Task: estimate the PBEsol result for In3CuP2S2 in P-4m2, #115.
Answer: c44 37.33 GPa, ν_VRH 0.323, longitudinal acoustic velocity (polycrystalline average) 4.738 km s⁻¹, polycrystalline shear wave velocity 2.424 km s⁻¹ and elastic-constant Debye temperature TD 284.1 K

Task: estimate the QSGW result for rhombohedral potassium niobate (-2% equibiaxial strain in (11-20)).
Answer: calculated minimum direct band gap 5.270 eV

Task: estimate the HSE06 result for zircon-type hafnium silicate (-2% axial strain in the [110] direction).
Answer: calculated bandgap 7.21 eV
In experiments on unstrained HfSiO4 (amorphous), the band gap is 6.0 eV.

Q: What does HSE06 give for ordered Mg0.2Hg0.6Zn0.2Te in R3m, #160 (at 3 GPa)?
A: The calculated minimum direct band gap is 0.755 eV.

Task: estimate the vdW-DF3-opt2 result for Co2VSi2 in I4/mmm.
Answer: calculated bandgap 0.00 eV

Q: What does PET-MAD-S 1.6 (machine-learned potential) give for Al2Se5 in I4/m (-0.5% biaxial strain in the (001) plane)?
A: The mean atomic volume is 25.1 Å³/atom.

Q: What does HSE06 give for Al2GaAs3 in R3?
A: The D_calc is 4.202 g/cm³, the ⟨dNN⟩ is 2.458 Å, the lattice parameter a is 6.944 Å, the lattice constant c is 19.78 Å and the average distance d_avg from As to the 4 nearest atoms is 2.461 Å.

Task: estimate the MACE-MPA-0 (machine-learned potential) result for Rh5W3 in Amm2, #38.
Answer: compression modulus 317 GPa

Task: estimate the HSE06 result for Al5CoY in P4/mmm, #123 (+2% axial strain in the [100] direction).
Answer: density of states N(E) averaged over approximately EF ± 0.2 eV 0.227 states/eV per atom, total energy per atom referenced to zero strain 4.312 meV atom⁻¹ and axial stress under uniaxial loading (tensile positive) 4.011 GPa

Task: estimate the PBEsol result for ordered Ba0.5Sr0.5Al2O4 in P-31m, #162.
Answer: ΔHf -3.09 eV/atom

Task: estimate the HSE06 result for Zr2P in P4/nmm, #129.
Answer: density of states N(E) averaged over approximately EF ± 0.4 eV 0.441 states/eV per atom and highest Γ-point phonon frequency of the simulation cell 338.4 cm-1

Task: estimate the r2SCAN+D3(BJ) result for Na2CdSnSe2S2 in C2.
Answer: conduction-band effective mass 0.29 m_0

Q: What does r2SCAN give for AlB7N8 in P3m1 (+1% biaxial strain in the (0001) plane)?
A: The mean atomic volume is 6.6 Å³/atom.

Q: What does HSE03 give for SnIn in Pm-3m, #221 (remark: doubtful: the k-mesh, or the interpolation on it, may be too coarse)?
A: The density of states N(E) averaged over approximately EF ± 0.2 eV is 0.447 states/eV per atom.

Task: estimate the MACE-MPA-0 (machine-learned potential) result for chalcopyrite cadmium tin phosphide (under +4.5% shear between [001] and [100]) (remark: without LO-TO splitting).
Answer: highest Γ-point phonon frequency 315 cm-1

Q: What does HSE06 give for Gd3Sc3TeO12 in R3?
A: The orientationally averaged effective hole mass (harmonic average) is 2.011 m_0, the largest local magnetic moment (spin contribution) is 6.912 μB and the mixing enthalpy with respect to R-3 Gd6TeO12 and R-3 Sc6TeO12 is 26.46 meV atom⁻¹.

Q: What does r2SCAN give for Co4MoTa in F-43m, #216 (remark: doubtful: a missing or small moment may come from starting with too little spin, or none)?
A: The density of states N(E) averaged over approximately EF ± 0.2 eV is 1.634 states/eV per atom, the direction-averaged ωp is 3.255 eV and the direction-averaged ρλ is 9.081 10⁻¹⁶ Ω m².

Task: estimate the PBEsol result for BiSbNb2O8 in I-4, #82.
Answer: orientationally averaged effective hole mass (harmonic average) 1.575 m_0 and highest Γ-point phonon frequency of the simulation cell 759.7 cm-1

Q: What does PBEsol give for Mo5Ta3 in P-4m2, #115?
A: The lowest ω_opt(Γ) (< 0 if imaginary) is 122.2 cm-1, the 300 K lattice-scattering resistivity in the basal plane is 5.570 μΩ-cm, the c-axis ρe-ph at 300 K is 5.395 μΩ-cm, the electron-phonon coupling parameter is 0.269 and the electronic mean free path ℓ at 300 K is 15.42 nm.

Q: What does HISS give for ScF3 in Pm-3m?
A: The mean atomic volume is 16.4 Å³/atom.
Experimentally, ScF3 (Pm-3m) has a volume of 16.15 Å³/atom (300 K, diffraction).

Task: estimate the PBEsol result for Mg4ZnS5 in I-4m2.
Answer: ε(0) 7.2

Task: estimate the B3LYP result for MnGa2Se4 in I-4 (-2.4% biaxial strain in the (001) plane) (remark: without LO-TO splitting).
Answer: highest Γ-point phonon frequency 241 cm-1
In experiments on unstrained MnGa2Se4 (I-4), the highest zone-centre phonon is 255.3 cm⁻¹ (single crystal, 295 K, polarised Raman).

Q: What does SevenNet-0 (machine-learned potential) give for ZrMoZn4 in F-43m?
A: The lowest ω_opt(Γ) (< 0 if imaginary) is 62.14 cm-1.

Task: estimate the PBEsol result for GaZn2AgSe4 in I-42m, #121.
Answer: lowest ω_opt(Γ) (< 0 if imaginary) 44.70 cm-1, average κL at 300 K 3.887 W/(m·K), 300 K lattice thermal conductivity (LTC) transverse to the c axis 3.952 W/(m·K), lattice thermal conductivity in the c direction at 300 K 3.756 W/(m·K) and isotopically pure lattice thermal conductivity κ_pure at 300 K, averaged over x, y and z 3.929 W/(m·K)

Task: estimate the vdW-DF3-opt2 result for zinc thioaluminate in R-3m, #166.
Answer: ΔHf -1.07 eV/atom

Task: estimate the r2SCAN+SOC result for Ga7P4Sb3 in R3m, #160 (remark: doubtful: it includes the strain energy of another functional's geometry).
Answer: ΔHf -0.31 eV/atom

Q: What does r2SCAN+D3(BJ) give for tellurium disulfide in C2, #5 (+2.4% equibiaxial strain in (100))?
A: The calculated minimum direct band gap is 1.380 eV.

Q: What does vdW-DF-cx give for L10 iron platinum (fixed RuPt cell)?
A: The magnetic moment per atom is 1.64 μB/atom.
In the lab, unstrained FePt (P4/mmm) shows a net moment of 1.7 μB/atom.

Q: What does r2SCAN give for MgCaSe2 in Cmcm, #63 (remark: without LO-TO splitting)?
A: The highest Γ-point phonon frequency is 318 cm-1.

Task: estimate the N12 result for ordered InAs0.75Sb0.25 in R3m, #160 (-1% equibiaxial strain in (0001)).
Answer: total energy per atom referenced to zero strain 2.077 meV atom⁻¹ and mean in-plane stress σ∥ (positive = tensile) -1.094 GPa

Q: What does PBEsol give for FeCrB8 in P2/m, #10?
A: The mean atomic volume is 7.1 Å³/atom.

Task: estimate the PBEsol+DMFT result for MoOBr2I2 in C2/m, #12 (-0.75% equibiaxial strain in (001)).
Answer: maximum PM-phase persistent d-shell moment 0.208 μB, highest instantaneous on-site magnetic moment of the d electrons 1.725 μB and quasiparticle mass enhancement 1/Z 1.104